Calculated properties

| Compound | Space group | experimental value | Method | Remark | ω_max(Γ) [cm⁻¹] |
|---|---|---|---|---|---|
| KDy₂Cl₇ | P2₁/c, #14 | - | r2SCAN+rVV10 | without LO-TO splitting | 279 |
| double perovskite Sr₂AlSbO₆ | - | - | r²SCAN | has imaginary modes; without LO-TO splitting | 823 |
| niobium oxydiiodide | C2, #5 | highest zone-centre phonon 612 cm⁻¹ (Raman) | r2SCAN+rVV10 | without LO-TO splitting | 463 |
| BaLaMnNbO₆ | P1, #1 | - | r2SCAN+U | without LO-TO splitting | 735 |
| YFe(AsO4)2 | I-4m2 | - | r2SCAN+U | without LO-TO splitting | 930 |
| BaGe(AsO4)2 | C2/m | - | r²SCAN | without LO-TO splitting | 934 |
| YZr₅O₁₂ | P1, #1 | - | r²SCAN | without LO-TO splitting | 715 |
| zircon-type EuCrO₄ | - | - | r²SCAN | without LO-TO splitting | 871 |
| K2PbNi(NO2)6 | Fm-3 | - | r2SCAN+U | without LO-TO splitting | 1398 |
| AuGaSe₂ | P4₂/m, #84 | - | r2SCAN+rVV10 | without LO-TO splitting | 285 |
| Ca₂Cu | Pnma, #62 | - | r2SCAN+rVV10 | without LO-TO splitting | 191 |